Calculated properties

compound	space group	system	measured	functional	remark	result
ScRuIn	I4mm	-	-	r2SCAN+D3(BJ)	doubtful: the gap is so narrow that the bands may be inverted	electron effective mass 2.68 m_e
La2YIrO7	Ama2	-	-	r²SCAN	-	density of states within about 0.4 eV of the Fermi level 0.221 states/eV per atom; spin polarisation near the Fermi level -71.66 %; largest spin moment on one atom 0.972 μB
BaZn2Sb2	P-3m1	-	-	MACE-MPA-0 (machine-learned potential)	-	formation energy -0.50 eV/atom
Ba3Nb2O7	I4/mmm	point defect Ta_Nb, 1 out of 4	-	PBEsol+DMFT	-	largest lasting moment of a d shell in the paramagnet 0.456 μB; largest instantaneous moment of a d shell 1.584 μB
IrSiTe	P21/c	(100)-oriented surface, 11.5-Å-thick slab	-	HSE	-	calculated smallest direct gap 1.042 eV
Mg2C (dimagnesium carbide)	Fm-3m	-	-	HSE	-	calculated smallest direct gap 2.324 eV
TiNiCuAl	Imm2	-	-	BLYP	-	density of states within about 0.4 eV of the Fermi level 0.531 states/eV per atom
Li2In2STe3	C2	-	-	AK13	-	calculated widest gap near the Fermi level 2.476 eV; calculated gap between filled and empty levels 2.476 eV
Al2SnO5	Cmcm	point defect v_Sn[0], 48 atoms per supercell	-	HSE	-	mean outward shift of the defect site's first shell of neighbours 0.094 Å; largest shift of a host atom 0.193 Å
PdAu4Ag3	I4/mmm	-	-	EAM (force field)	-	elastic constant C44 51.44 GPa; Poisson's ratio (Hill average) 0.388; longitudinal speed of sound in a polycrystal 3.564 km/s; transverse speed of sound in a polycrystal 1.522 km/s; elastic Debye temperature 201.2 K
PtCu3	P63/mmc	-	-	MEAM (force field)	-	volume 12.7 Å³/atom
Zr3S4Se2	P-3m1	point defect Te_Se, 1 out of 14	-	rev-vdW-DF2	doubtful: it includes the strain energy of another functional's geometry	substitution energy 0.80 eV
YHfPt4Ga2	P-6m2	(11-20)-oriented surface, 8.6-Å-thick slab	-	r²SCAN	-	work function 4.31 eV
Au5Ag6Sn	Immm	(001)-oriented surface, 6.1-Å-thick slab	-	GGA-PBEsol	-	work function 4.77 eV
hexagonal zinc metatitanate	-	point defect Ni_Zn, 25% Ni-doped	-	HSE	-	lattice constant a 5.056 Å; lattice constant c 13.88 Å; mean distance from the doped site to its 6 nearest neighbours 2.089 Å; change in volume per atom -0.690 %
InAl3B2P6	P1	point defect v_B[0] (site 2 of 2), 24 atoms per supercell	-	HSE	-	calculated widest gap near the Fermi level 0.618 eV; calculated gap between filled and empty levels 0.000 eV
4H(b)-tantalum diselenide	-	point defect Ge_Se (site 1 of 2), 1 out of 24	-	rVV10	-	density of states within about 0.4 eV of the Fermi level 0.575 states/eV per atom
Na5Cl4Br	C2/m	-	-	GGA-PBEsol	-	lowest optical phonon at the zone centre (negative if imaginary) 67.55 cm⁻¹
MnFe2MgN	P4/mmm	-	-	HSE	-	magnetic moment 1.69 μB/atom
GeSi11	P31m	point defect Li_i[0], 36 atoms per supercell	-	GFN1-xTB (tight binding)	-	calculated widest gap near the Fermi level 0.304 eV; calculated gap between filled and empty levels 0.000 eV
VS	Pnma	-	a = 5.854, b = 3.31, c = 5.825 Å (diffraction, on the paper's own axes); VS (hexagonal, P63/mmc): density = 4.89 g/cm³ (theoretical density)	r²SCAN	-	lattice constant a 5.838 Å; lattice constant b 3.214 Å; lattice constant c 5.760 Å; density 5.101 g/cm³; mean distance to the nearest neighbour 2.320 Å; shortest distance between two atoms 2.320 Å
Hf4GeSi	P4/mcc	(101)-oriented surface, 10.2-Å-thick slab	-	TM	-	density of states within about 0.2 eV of the Fermi level 0.632 states/eV per atom
Mg3CdTe4	P-4m2	point defect Se_Te (next to 2 Cd and 2 Mg), 1 out of 16	-	r²SCAN	-	lattice constant a 4.573 Å; lattice constant c 12.88 Å; mean distance from the doped site to its 4 nearest neighbours 2.656 Å; change in volume per atom -1.390 %
AlBNP	P3m1	(11-20) surface, 4.7 Å film	-	DFT-LDA	-	calculated band gap 1.37 eV
PdAu	-	(100) film, about 9 Å thick ({0001} on the underlying hexagonal axes)	-	HSE	-	work function 5.29 eV
Nb5Mo4Fe	P4/mmm	-	-	SevenNet-0 (machine-learned potential)	-	shear modulus (Hill average) 33.11 GPa; Young's modulus (Hill average) 94.63 GPa; elastic constant C11 278.9 GPa; elastic constant C12 188.5 GPa; elastic constant C13 197.3 GPa; elastic constant C33 280.8 GPa
NdRu4Sb12	Im-3	-	-	rev-vdW-DF2+U+SOC	-	density of states within about 0.4 eV of the Fermi level 0.482 states/eV per atom; largest spin moment on one atom 2.894 μB; largest orbital moment on one atom, in size 1.561 μB
Hf2NiSi2	P4/mbm	-	-	MACE-MPA-0 (machine-learned potential)	-	shear modulus (Hill average) 81.03 GPa; Young's modulus (Hill average) 205.9 GPa; elastic constant C11 195.1 GPa; elastic constant C12 99.77 GPa; elastic constant C13 132.5 GPa; elastic constant C33 261.9 GPa
MgFeIr2	P4/mmm	point defect v_Ir[0], pure-element reservoirs, 32-atom supercell	-	DFT-LDA	doubtful: it includes the strain energy of another functional's geometry	formation energy 2.50 eV
fluorite-type platinum dialuminide	-	point defect Mo_Pt, 1 out of 16	-	optB86b-vdW	doubtful: it includes the strain energy of another functional's geometry	substitution energy 4.25 eV
SiSTe	P21/c	2D slab, N = 2 layers	-	PET-OMAD-S+D3(BJ) (machine-learned potential)	-	cleavage energy 0.44 J/m2
MnIr2Al4	-	film, in (0001) orientation,, approximately 13 Å thick, indexed in the ordered unit cell, with Ga on the outermost Al sites	-	HSE03	-	density of states within about 0.2 eV of the Fermi level 0.326 states/eV per atom; spin polarisation near the Fermi level -40.38 %; largest spin moment on one atom 3.887 μB